r²SCAN predicts that rhombohedral Li2WReO6 (R3) has a magnetization M of 0.00 μ_B/atom.
PBE gives monoclinic Zr5Ta3C7 (Cm) a formation energy of -0.78 eV atom⁻¹.
r²SCAN+rVV10 predicts that cubic CaMnO2 (Fd-3m) has a maximum local magnetic moment of 4.23 μ_B, a saturation magnetisation μ_0M_s of 0.00 T and a min(E_non-FM) − EFM of -24 meV per magnetic atom.
r²SCAN predicts that monoclinic Bi2CuMnO6 (P2_1/c) has a mean atomic volume of 11.8 Å³/atom.
Experimentally, Fe23B6 (Fm-3m) has a volume of 10.74 Å³/atom (diffraction). r²SCAN gives fcc Fe23B6 a mean atomic volume of 10.5 Å³/atom.
r²SCAN gives triclinic Cu4Mn5F18 (P1) a magnetization M of 0.78 μ_B/atom.
r²SCAN+U predicts that wolframite-type MgWO4 (P2/c) has a modulus of elasticity in shear of 70 GPa and a modulus of elasticity in tension of 182 GPa.
r²SCAN+rVV10 predicts that orthorhombic RbCr2NTe2 (Pmm2) has a maximum local magnetic moment of 2.54 μ_B, a saturation magnetisation μ_0M_s of 0.00 T and a min(E_non-FM) − EFM of -40 meV per magnetic atom.
r²SCAN+rVV10 gives K3InP2 (Ibam) a formation energy of -0.53 eV atom⁻¹.
PBE predicts that monoclinic TlAg5Te3 (P2_1/m) has a formation energy of -0.08 eV atom⁻¹.
G0W0@r²SCAN gives triclinic Au4ICl7 (P1) (start: r²SCAN) a minimum direct gap from r²SCAN-based G₀W₀ of 2.32 eV and a G₀W₀/r²SCAN gap difference Eg(direct) − Eg(fundamental) of 0.07 eV.
In experiments on Te (P3121), the band gap is 0.34 eV (bulk). PBE predicts that body-centered cubic Te has a calculated energy band gap of 0.00 eV.
r²SCANh predicts that triclinic Lu3Hf4Nb3O20 (P-1) has a crystallographic density Dx of 8.71 g cm⁻³ and an E_hull (compound itself excluded from the hull) of 17 meV per atom.
r²SCAN predicts that tetragonal InAsS4 (I-4) has a magnetization M of 0.00 μ_B/atom.
r²SCAN gives orthorhombic Sm2ZrS5 (Pnma) a crystallographic density Dx of 5.43 g cm⁻³ and an E_hull (compound itself excluded from the hull) of -37 meV per atom.
PBE gives rhombohedral ErB3O6 (R3) a modulus of elasticity in shear of 82 GPa and a modulus of elasticity in tension of 210 GPa.
r²SCAN gives HgPdF4 (I4/mcm) a mean atomic volume of 13.8 Å³/atom.
r²SCAN gives triclinic Tl4Cu2Fe4O9 (P-1) a crystallographic density Dx of 6.93 g cm⁻³, an E_hull (compound itself excluded from the hull) of 26 meV per atom and a cohesive energy (E_coh) of 4.37 eV atom⁻¹.
r²SCAN gives Tl2MoO4 (C2) a crystallographic density Dx of 6.91 g cm⁻³, an E_hull (compound itself excluded from the hull) of -85 meV per atom and a cohesive energy (E_coh) of 4.68 eV atom⁻¹.
PBE predicts that tetragonal Li2EuGeS4 (I-42m) has a maximum local magnetic moment of 6.82 μ_B, a saturation magnetisation μ_0M_s of 0.00 T and a min(E_non-FM) − EFM of -1 meV per magnetic atom.
PBE gives LuPt2In (Fm-3m) (compare: structure) an equilibrium volume V0 (GGA-PBE) of 19.10 Å³/atom and a formation energy ΔEf at the Perdew–Burke–Ernzerhof level of -0.904 eV atom⁻¹.
r²SCAN+rVV10 gives Pb2ZrTiO6 (R3) a formation energy of -2.67 eV atom⁻¹.
r²SCAN gives monoclinic Cs2NaCoAs2 (C2/m) a mean atomic volume of 30.4 Å³/atom.
r²SCAN gives monoclinic TcO(SO4) (C2/c) a formation energy of -1.36 eV atom⁻¹.